DFT-PBEsol predicts that Cs2Pb2IBr5 (Cm) has a V/N of 38.6 Å³ per atom.

DFT (r2SCAN) predicts that Cu2In (Cmcm) has a V/N of 15.0 Å³ per atom.

DFT-PBEsol predicts that Ag12SiGeS2O16 (I-4m2) has a V/N of 13.4 Å³ per atom.

DFT-PBEsol gives Mg12Ag2AlGa (Cmmm) a V/N of 20.5 Å³ per atom.

r2SCAN+D3(BJ) gives NbWS4 (P2/m) a V/N of 18.8 Å³ per atom.

hybrid DFT (HSE06) predicts that AgInTe4 (P-1) (remark: doubtful) has a V/N of 32.0 Å³ per atom.

DFT (r2SCAN) predicts that Sn3SiSe6O2 (C222) has a V/N of 22.4 Å³ per atom.

hybrid DFT (HSE06) predicts that CuGaOS (P21/c) has a V/N of 17.2 Å³ per atom.

hybrid DFT (HSE06) predicts that MgZn2F6 (P-31m) has a V/N of 11.3 Å³ per atom.

SevenNet-0 (machine-learned potential) gives Ba4LaO5 (I4) a V/N of 21.4 Å³ per atom.

MACE-MPA-0 (machine-learned potential) gives Mg4Sc5Al (P4/mmm) a V/N of 22.4 Å³ per atom.

rVV10 gives Hf2TaSe6 (C2/m) a V/N of 25.2 Å³ per atom.

rVV10 gives tantalum ditelluride (R3m) a V/N of 28.2 Å³ per atom. As measured, TaTe2 (C2/m) has a volume of 26.32 Å³/atom (diffraction).

DFT (r2SCAN) gives FeSi-type PdAl a V/N of 14.4 Å³ per atom.

rVV10 predicts that SnPt3S8 (P2/m) has a V/N of 20.3 Å³ per atom.

hybrid DFT (HSE06) predicts that Ga12Sn3Sb6TeS2 (Fmm2) has a V/N of 27.8 Å³ per atom.

SevenNet-0 (machine-learned potential) gives Be4SO3 (Imma) a V/N of 8.8 Å³ per atom.

DFT (r2SCAN) predicts that germania (Pnma) (remark: doubtful: it relaxed to a cell whose proportions differ from the given one's by over 8%) has a V/N of 12.0 Å³ per atom. In experiments on GeO2 (P42/mnm), the volume is 9.22 Å³/atom (diffraction).

DFT-PBEsol predicts that RbCaVI6 (P312) has a V/N of 43.8 Å³ per atom.

hybrid DFT (HSE06) gives InAl2Sb3 (C2) a V/N of 31.1 Å³ per atom.

MACE-MPA-0 (machine-learned potential) gives TiNi2Al (Fm-3m) a V/N of 12.7 Å³ per atom.

DFT-PBEsol gives Ga2Al10As3P5Sb4 (Cm) a V/N of 23.8 Å³ per atom.

PET-MAD-S 1.6 (machine-learned potential) predicts that W2Ir3RhAl2 (I4mm) has a V/N of 14.2 Å³ per atom.

r2SCAN+rVV10 gives Co5Se8 (F-43m) a V/N of 17.8 Å³ per atom.

hybrid DFT (HSE06) predicts that K2HOBr (P21/m) has a V/N of 23.6 Å³ per atom.

DFT-PBEsol predicts that cesium tetrafluoroarsenate(III) (C2) has a V/N of 21.0 Å³ per atom. In experiments on CsAsF4 (P21), the volume is 21.10 Å³/atom (diffraction).

DFT (r2SCAN) predicts that K2Li2TiS4 (P1) has a V/N of 24.1 Å³ per atom.

DFT-PBEsol predicts that Pd3NiGe8 (C2) has a V/N of 16.5 Å³ per atom.

DFT-PBEsol predicts that Sc3SbTe2 (C2/c) has a V/N of 24.5 Å³ per atom.

DFT (LDA) gives Ga2Te2S3 (C2/m) a V/N of 23.8 Å³ per atom.

DFT-PBEsol predicts that AuAg2Sn2 (I4mm) has a V/N of 20.5 Å³ per atom.

r2SCAN+rVV10 predicts that Hf2ZrSnSeS7 (P1) has a V/N of 23.5 Å³ per atom.